Simulation summary

formula & space group & theory & remark & heat of formation [eV/atom] & measured \\
\hline
trigonal Hg$_2$Cd$_2$S$_3$Se & #156 & DFT-r2SCAN & - & -0.51 & - \\
rhombohedral In$_2$Al$_2$P$_3$Sb & #160 & DFT-r2SCAN & - & -0.42 & - \\
Ti2Ge & I4/mcm & DFT (LDA) & - & -0.64 & - \\
ZnCu7 & Fm-3m & MS2 & doubtful: it includes the strain energy of another functional's geometry & -0.04 & - \\
Lu3Ni2Au & P4/mmm & DFT (LDA) & doubtful: it includes the strain energy of another functional's geometry & -0.59 & - \\
tetragonal CuCo$_2$Al$_3$ & #123 & DFT-PBEsol & - & -0.49 & - \\
LiAlO2 & I-42d & MACE-MPA-0 (machine-learned potential) & - & -2.85 & LiAlO2 (P41212): formation enthalpy -1190 kJ/mol (298 K, Kubaschewski's thermochemical tables) \\
monoclinic Ag$_2$Te$_2$S & #12 & r2SCAN+SOC & - & -0.02 & - \\
orthorhombic Zr$_4$NiCu & #65 & DFT-HSE06 & - & -0.18 & - \\
orthorhombic TiRu$_7$ & #42 & DFT-HSE06 & doubtful: it includes the strain energy of another functional's geometry & -0.18 & - \\
hexagonal Na$_3$Sr$_3$P$_2$Sb & #189 & DFT-PBEsol & - & -0.81 & - \\
orthorhombic HfTiNi$_2$W$_2$ & #44 & vdW-DF2 & doubtful: it includes the strain energy of another functional's geometry & -0.04 & - \\
trigonal TiZnB & #164 & DFT-r2SCAN & - & -0.58 & - \\
tetragonal Co$_2$Cu$_2$Al & #139 & MS0 & doubtful: it includes the strain energy of another functional's geometry & -0.20 & - \\
cubic Y$_3$Al & #221 & DFT-PBEsol & - & -0.20 & - \\
trigonal W$_3$TiV$_2$C$_6$ & #156 & optPBE-vdW & - & -0.25 & - \\
trigonal V$_4$CN & #164 & DFT-r2SCAN & - & -0.82 & - \\
cubic Rb$_2$LiSb & #216 & DFT-r2SCAN & - & -0.46 & - \\
MgNbCu4 & F-43m & DFT-PBEsol & - & 0.07 & - \\
trigonal V$_2$PdAgS$_4$ & #164 & DFT (LDA) & doubtful: it includes the strain energy of another functional's geometry & -0.86 & - \\
orthorhombic Hf$_3$Rh$_6$Zn$_2$Ga & #71 & DFT-HSE06 & - & -1.08 & - \\
trigonal CsK$_2$I$_3$ & #164 & DFT-HSE06 & - & -1.71 & - \\
cubic Ca$_6$SnS$_8$ & #225 & DFT-PBEsol & - & -1.86 & - \\
tetragonal PtZnC$_4$N$_4$ & #132 & DFT-HSE06 & - & 0.06 & - \\
monoclinic LuCuSnS$_3$ & #11 & DFT-PBEsol & - & -1.09 & - \\
ScGaAl3As5 & Imm2 & SevenNet-0 (machine-learned potential) & - & -0.55 & - \\
tetragonal Sc$_3$Ni$_2$Zn & #123 & AM05 & - & -0.43 & - \\
ZrMoSe4 & P-6m2 & RPA@r2SCAN & - & -0.96 & - \\
monoclinic silver metasilicate & #14 & DFT-PBEsol & - & -1.32 & - \\
cubic Cs$_2$TlGaCl$_6$ & #225 & rVV10 & - & -1.65 & - \\
SrAlGaS4 & I222 & DFT (LDA) & - & -1.42 & - \\
orthorhombic LaZn$_2$InGe & #44 & PBEsol+D3(BJ) & - & -0.45 & - \\